First-principles data

Task: estimate the r2SCAN result for orthorhombic Ir3 Lu2 Si5 (Ibam, #72).
Answer: ΔE_f -0.98 eV per atom

Task: estimate the PBE result for orthorhombic Ag1 Ca9 (Cmcm, #63).
Answer: density ρ 1.99 g/cm³, E_compound − E_competing phases 22 meV atom⁻¹, E_coh per atom 2.03 eV per atom and total density of states (TDOS) at E_F 1.25 per eV per atom

Q: What does PBE give for DyAu4In (F-43m)?
A: The shear elastic modulus is 30 GPa and the Young's modulus (Y) is 82 GPa.

Task: estimate the r2SCAN+rVV10 result for orthorhombic Au2 Cl5 Cs2 I1 (Pmm2, #25).
Answer: magnetic moment 0.00 μB per atom

Q: What does r2SCAN+rVV10 give for monoclinic Ag1 Ir1 S6 Sn2 (C2/m, #12)?
A: The average volume per atom is 21.5 A^3/atom.

Q: What does r2SCAN give for rhombohedral B2 Ba1 K1 Lu1 O6 (R3m, #160)?
A: The ΔE_f is -3.05 eV per atom.

Task: estimate the r2SCAN result for cubic H6 K2 Li1 Mg1 (Fm-3m, #225).
Answer: density ρ 1.49 g/cm³, E_compound − E_competing phases 209 meV atom⁻¹ and total density of states (TDOS) at E_F 0.28 per eV per atom

Experimentally, HgSO4 (Pmn21) has a band gap of 4.13 eV (298 K, UV-Vis-NIR transmittance).
Q: What does r2SCANh give for monoclinic mercuric sulfate (C2/c, #15)?
A: The calculated band gap is 3.49 eV.